Computed values

MgHf2N in C2/m by PET-OMat-S (machine-learned potential) => volume 17.3 A^3/atom
V4Mo in R-3m, no. 166 by r²SCAN => volume 13.7 A^3/atom
Zn2Pb2As3P in C2 by vdW-DF-cx => volume 26.7 A^3/atom
Cd2Y3 in P4/mmm, no. 123, 6 GPa by r²SCAN => volume 25.2 A^3/atom
B3AlN3As in Pmm2, no. 25 by PET-OMat-S (machine-learned potential) => volume 10.3 A^3/atom
beta-tungsten silicide by r²SCAN => volume 13.4 A^3/atom; vs experiment: WSi2 (I4/mmm): volume = 13.48 Å³/atom (diffraction)
AuPd5 in C2/m, at 16 GPa by EAM (force field) => volume 14.0 A^3/atom
NbMo2Se2Te4 in P3m1, no. 156 by r2SCAN+rVV10 => volume 25.2 A^3/atom
Ta8Co3NiAl12 in R-3m, no. 166, 10 GPa by EAM (force field) (remark: doubtful: it relaxed to a cell whose proportions differ from the given one's by over 8%) => volume 14.9 A^3/atom
Mg4CuGa in I422, no. 97, 2 GPa by WC => volume 18.2 A^3/atom
TaMoW2Co8 in P3m1 by HSE => volume 11.8 A^3/atom
PbBi2ZrO6 in R3 by GGA-PBEsol => volume 15.6 A^3/atom
C6H8N2O2 in P21/c, +2% biaxial strain in the (010) plane by PET-OMAD-S+D3(BJ) (machine-learned potential) => volume 8.4 A^3/atom; vs experiment: unstrained C6H8N2O2 (P21/c): volume = 9.31 Å³/atom (293 K, diffraction)
rutile nickel(IV) oxide by DFT-LDA => volume 8.5 A^3/atom
EuAuP in I-4m2 by HSE => volume 22.8 A^3/atom; vs experiment: EuAuP (P63/mmc): volume = 22.17 Å³/atom (diffraction)
magnesium gallium oxide in R3m, no. 160 by optB88-vdW => volume 10.8 A^3/atom
caesium cyanide in Pmmn, no. 59 by r2SCAN-L => volume 30.5 A^3/atom
C4H12Br6O4Ta2 in P-1, no. 2, -3% (001) biaxial strain by r2SCAN+D3(BJ) => volume 14.0 A^3/atom; vs experiment: unstrained C4H12Br6O4Ta2 (P-1): volume = 14.38 Å³/atom (100 K, diffraction)
BaTi2HfO6 in P4/mmm, no. 123 by r²SCAN => volume 11.8 A^3/atom
Au4Sn2BiSb in F222, no. 22 by PET-MAD-S 1.6 (machine-learned potential) (remark: doubtful: it relaxed to a cell whose proportions differ from the given one's by over 8%) => volume 23.8 A^3/atom
Sc2GeTe4 in Fd-3m, no. 227 by GGA-PBEsol => volume 31.1 A^3/atom
Zr3Rh2Ga4 in P-6, no. 174, 4 GPa by r2SCAN+SOC => volume 16.7 A^3/atom
hafnium(IV) silicate in I41/amd, no. 141, [001] axis strained uniaxially by -1% by AM05 => volume 10.7 A^3/atom; vs experiment: unstrained HfSiO4 (I41/amd): volume = 10.73 Å³/atom (diffraction)
EuCu9Sn4 in I4/mcm, no. 140 by PBE+U => volume 17.0 A^3/atom